Simulation summary

When monoclinic YMnFeSi₂ (C2, No. 5) is calculated with PBEsol, the volume is 14.8 Å³/atom. We ran HSE06 on monoclinic Al₃GaBP₅ (Cm, No. 8) (-2% uniaxial strain along [001]) and found that its volume is 18.3 Å³/atom. When tetragonal Hf₅Hg₄Al (P4/mmm, No. 123) is calculated with LDA, the volume is 19.1 Å³/atom. We ran r2SCAN on tetragonal AgCuZnGeTe₄ (I4̄, No. 82) (-1% biaxial strain in the (001) plane) and found that its volume is 28.6 Å³/atom. When orthorhombic Co₂Ni₃Cu₂Al₇ (Amm2, No. 38) (-2% biaxial strain in the (010) plane) is calculated with PBEsol, the volume is 11.6 Å³/atom. We ran PBEsol on V4CrCo3 (P4/mmm) (+1% biaxial strain in the (001) plane) and found that its volume is 11.8 Å³/atom. When monoclinic LuNbSe₄ (C2/c, No. 15) (-0.5% biaxial strain in the (001) plane) is calculated with PET-OMat-S (machine-learned potential), the volume is 24.3 Å³/atom. When K2O8IBr (I-4m2) is calculated with PBEsol, the volume is 18.0 Å³/atom. We ran PET-OMAD-S+D3(BJ) (machine-learned potential) on HgI (I4/mmm) (-3% biaxial strain in the (001) plane) (remark: doubtful: it relaxed to a cell whose proportions differ from the given one's by over 8%) and found that its volume is 29.9 Å³/atom. Measurements on unstrained HgI (I4/mmm) find a volume of 35.39 Å³/atom (diffraction). When W2CoAl3 (R-3m) (+1.5% biaxial strain in the (0001) plane) is calculated with EAM (force field) (remark: doubtful: it relaxed to a cell whose proportions differ from the given one's by over 8%), the volume is 15.5 Å³/atom. When MgAu2Al (Fm-3m) is calculated with PBEsol, the volume is 16.6 Å³/atom. When tetragonal LiAgIn₂Se₄ (I4̄, No. 82) is calculated with HISS, the volume is 26.9 Å³/atom.